Calculated properties

formula  space group  system  functional  remark  ω_max(Γ) [cm⁻¹]  experiment
N1 O2 Sr1 Ta1  Ima2  -  DFT-PBEsol  without LO-TO splitting  969  -
tetragonal CHN  -  P = 6 GPa  PET-OMAD-S+D3(BJ) (machine-learned potential)  without LO-TO splitting  3023  -
ordered Ca0.25Sr0.75S  P4/mmm  -  DFT-PBEsol  without LO-TO splitting  278  -
Ti2Ag  I4/mmm  +1% uniaxial strain along [100]  MACE-MPA-0 (machine-learned potential)  without LO-TO splitting  283  -
Al2 I1 Na1 S3  Cm  -  DFT-r2SCAN  without LO-TO splitting  484  -
B2 C1 La1 Rh2  I4/mmm  with the lattice vectors of LaRh2B2N  DFT-r2SCAN  without LO-TO splitting  1308  -
Mo2 Nb1 V1  F-43m  -  DFT-HSE06  without LO-TO splitting  291  -
delafossite silver gallium oxide  R-3m  ε_[0001] = -2%, uniaxial  DFT-PBEsol  without LO-TO splitting  680  unstrained AgGaO2 (3-layer polytype, R-3m): highest zone-centre phonon 674 cm⁻¹ (powder, Raman)